DFT results

Within r²SCAN, FePt in R-3m (no spin) is found to have a density of states within about 0.4 eV of the Fermi energy of 1.732 states/eV per atom.

Within GGA-PBE, Zn3SSeTe in P3m1 (-3% biaxial strain in the (11-20) plane) is found to have an εzz (z normal to the (11-20) plane) of 2.730 %.

A nanosheet of ordered SnS0.5Se0.5 (uniaxially strained by +1.2% along a shortest lattice vector) was studied in SCAN (remark: doubtful), where its E_vac − E_CBM equals 3.28 eV.

Within LDA, NbW2ReS8 in Pmm2 (-0.8% biaxial strain in the (010) plane) is found to have a density of states within about 0.4 eV of the Fermi energy of 0.361 states/eV per atom.

Within r²SCAN, a nanosheet of ordered MoTe1.5S0.5 (remark: doubtful) is found to have an ionization potential of 4.87 eV.

Within GGA-PBEsol, GeSi9 in I-4 (remark: without LO-TO splitting) is found to have a maximum zone-center phonon frequency (no LO-TO splitting) of 502 1/cm.

Li2AuCl3 in #164 was studied in GGA-PBEsol, where its min. optical phonon freq. at Γ (imag. as negative) equals -90.86 1/cm.

Within GGA-PBEsol, AgAl4 in #187 (biaxially strained by +1% in the (11-20) plane) is found to have a length of lattice vector a of 2.897 Å, a unit-cell parameter c of 22.92 Å, a crystal density of 4.360 g/cc, a nearest-neighbor distance averaged over all atoms of 2.815 Å, a distance from silver to the closest atom in its first coordination shell of 2.781 Å and a longest Ag–neighbour distance in the first coordination sphere of 2.897 Å.

GeBi2Se2Te2 in #160 was studied in rVV10, where its formation enthalpy equals -0.27 eV per atom.

Measurements on KF (Fm-3m) find a volume of 19.11 Å³/atom (diffraction). Within GGA-PBEsol, KF in #225 is found to have a cell volume per atom of 18.7 Å³/atom.

Within rSCAN, TaNb5AsP5 in #8 is found to have a density of states within about 0.4 eV of the Fermi energy of 0.225 states/eV per atom.

ordered PbS0.5Se0.5 in #166 was studied in LDA (remark: doubtful: it includes the strain energy of another functional's geometry), where its relative energy E_rel (reference: Pmmm structure) equals -7.29 meV/atom.

Within GGA-PBEsol, TaNbN2 in P-6 is found to have a cell volume per atom of 11.2 Å³/atom.

GeSb2Se2Te2 in #166 (biaxially strained by +1.5% in the (0001) plane) was studied in LDA, where its density of states within about 0.2 eV of the Fermi energy equals 0.125 states/eV per atom, its ΔE vs. the undeformed cell equals 2.675 meV/atom and its average in-plane normal stress (+ tensile, − compressive) equals 1.100 GPa.

Within rev-vdW-DF2, ordered GeS0.25Se0.25Te0.5 in #6 (+2.25% [100]/[010] shear strain) (remark: doubtful: the gap is so narrow that the bands may be inverted) is found to have a directionally averaged hole effective mass (harmonic mean) of 0.196 m₀.

Within PBE+U, ordered Mg0.5Zn3.5CoO5 in #156 is found to have a cell volume per atom of 12.4 Å³/atom.

Within GGA-PBEsol, ScGaP in #189 is found to have a cell volume per atom of 16.6 Å³/atom.

NaNbWO6 in #146 was studied in SevenNet-0 (machine-learned potential), where its min. optical phonon freq. at Γ (imag. as negative) equals 38.71 1/cm.

In the lab, unstrained RbCd4As3 (R-3m) shows a volume of 26.70 Å³/atom (200 K, diffraction). RbCd4As3 in #166 (biaxially strained by +2% in the (0001) plane) was studied in GGA-PBE, where its cell volume per atom equals 29.0 Å³/atom.

Within GGA-PBEsol, GaAl7N8 in P3m1 is found to have a computed electronic band gap of 3.25 eV.

ordered YTa0.5Nb0.5O4 in #5 was studied in SevenNet-l3i5 (machine-learned potential), where its cell volume per atom equals 12.7 Å³/atom.

Within LDA, SrMgNb2O6 in P4/mmm is found to have a density of states within about 0.2 eV of the Fermi energy of 0.313 states/eV per atom.

Sn3P4 in #176 was studied in LDA, where its Voigt–Reuss–Hill shear modulus equals 13.90 GPa, its Hill-averaged Young's modulus equals 37.75 GPa, its elastic stiffness constant C11 equals 60.80 GPa, its elastic stiffness constant C12 equals 38.49 GPa, its elastic stiffness constant C13 equals 29.24 GPa and its elastic stiffness constant C33 equals 86.40 GPa.

Within GGA-PBEsol, Y3Ge6N11 in #100 (biaxially strained by +1% in the (001) plane) is found to have a cell volume per atom of 13.6 Å³/atom.

SnSi5Ge6 in #8 (uniaxial strain ∥ [010]: +1%, transverse dimensions constant) was studied in GGA-PBEsol, where its computed electronic band gap equals 0.30 eV.

In experiments on ZrSiO4 (zircon, I41/amd), the formation enthalpy is -2035.5 kJ/mol (298 K, drop solution calorimetry). ZrSiO4 in R-3m was studied in SCAN (remark: doubtful: it includes the strain energy of another functional's geometry), where its formation enthalpy equals -3.10 eV per atom.

Measurements on unstrained Ag2CO3 (monoclinic, P21/m) find a band gap of 2.5 eV. Ag2CO3 in #11 (+3.6% [100]/[010] shear strain) was studied in HSE06@PBE, where its computed electronic band gap equals 1.80 eV.

ordered AlP0.5As0.5 in #216 was studied in r²SCAN, where its computed electronic band gap equals 1.76 eV.

Within GGA-PBE, Li2MnCoAs2 in #115 ((001) plane strained biaxially by +2.4%, remaining dimensions unchanged) (remark: doubtful) is found to have a nearest-neighbor distance averaged over all atoms of 2.526 Å, a distance from cobalt to the closest atom in its first coordination shell of 2.425 Å and a longest Co–neighbour distance in the first coordination sphere of 2.861 Å.

Within GGA-PBE, ZnCd3S4 in P-43m (P-42m order) is found to have a length of lattice vector a of 5.808 Å, a crystal density of 4.500 g/cc and a nearest-neighbor distance averaged over all atoms of 2.449 Å.

In experiments on unstrained LaCl3 (P63/m), the band gap is 7.0 eV. Within HSE, hexagonal LaCl3 in P63/m (-0.8% biaxial strain in the (0001) plane) is found to have a computed Eg^dir of 5.750 eV.

Ge2N2O in #36 was studied in HSE06@PBE, where its computed electronic band gap equals 4.27 eV.